NaIn2Ga (P4/mmm, No. 123) / DFT (PBEsol) / net spin moment 0.0 μB/atom
CaNb2N3 (P6_3/mcm, No. 193) / DFT (r2SCAN) / E_form -1.4 eV/atom
NiSO4 (Cmcm, No. 63) / DFT (r2SCAN) / ΔE (1st peak − 1st inflection point) 1.7 eV
Sr3Ga2P4 (C2/c, No. 15), bands: hse06, direction: fastest, kelvin: 600, field: 100, length: 50, height: 1.0 / ensemble Monte Carlo (on r2SCAN's valleys corrected by HSE06, with an input set by hand) (remark: with an input chosen by hand, with couplings borrowed from higher states) / Monte Carlo electron mobility along the field at 600 K 56 cm²/(V s)
tetragonal zircon BiVO4 (I4_1/amd, No. 141) / DFT (r2SCAN) / κ_ph,a (300 K, r2SCAN BTE) 1.60 W/m·K / lattice thermal conductivity along the b axis at 300 K (BTE, r2SCAN) 1.60 W/m·K / phonon thermal conductivity along the c axis at 300 K from r2SCAN Boltzmann transport calculations 2.50 W/m·K / phonon MFP at 50% of cumulative κ_L at 300 K from the Boltzmann transport equation with r2SCAN 3.9 nm / direction-averaged phonon thermal conductivity of the isotopically pure crystal at 300 K from the Boltzmann transport equation with r2SCAN 1.90 W/m·K / 4ph scattering rate Γ_4ph normalised by the total rate for heat-carrying modes at 300 K (BTE with r2SCAN force constants) 18.0 %; vs measured: BiVO4 (C2/c): thermal conductivity = 1.74 W/(m K) (polycrystal, 96% dense, 295 K, laser flash diffusivity with DSC heat capacity)
Ti8Al4C3O (P-3m1) / DFT (r2SCAN) (remark: without scattering by electrons; metallic, and in good metals electrons carry most of the heat; the lattice part leaves out scattering by electrons, so may be too high) / κ_ph,a (300 K, r2SCAN BTE) 27.34 W/m·K / lattice thermal conductivity along the b axis at 300 K (BTE, r2SCAN) 27.34 W/m·K / phonon thermal conductivity along the c axis at 300 K from r2SCAN Boltzmann transport calculations 9.78 W/m·K / direction-averaged phonon thermal conductivity of the isotopically pure crystal at 300 K from the Boltzmann transport equation with r2SCAN 23.23 W/m·K / κ_L along the highest-κ direction at 300 K (r2SCAN, BTE) 27.34 W/m·K
In3Te2S2 (C2/m, No. 12) / r2SCAN+rVV10 / ρ 6.00 g/cm3 / E_compound − E_competing phases 73 meV per atom / cohesive energy 3.25 eV/atom / D(E_F) 0.22 per eV per atom
Cs3BiO3 (P2_13, No. 198) / r2SCAN+rVV10 / B_0 21 GPa
Ba3VO6 (Cmc2_1, No. 36) / hybrid DFT (HSE06) / calculated band gap 1.1 eV
Tb2CI2 (P-3m1, No. 164) / BSE on r2SCAN / C K-edge XLD 3.00 Mb / BSE core-exciton binding energy of the first C K-edge peak -0.7 eV
ordered CdTe0.2Se0.8 (P3m1, No. 156) / G₀W₀@r2SCAN / N_v*K* (electrons, G_0W_0) 0.9 / smallest principal electron effective mass (G₀W₀) 0.12 mₑ / electron effective mass m* from one-shot GW along the axis of largest mass 0.13 mₑ / assured n-type complexity factor calculated with G0W0 0.9 / assured m*_DOS,e (G₀W₀) 0.12 mₑ
CrO(OH) (Pmn2_1, No. 31) / r2SCAN+U / B_0 182 GPa; vs measured: bulk modulus = 191 GPa (300 K, synchrotron X-ray diffraction to 6.2 GPa)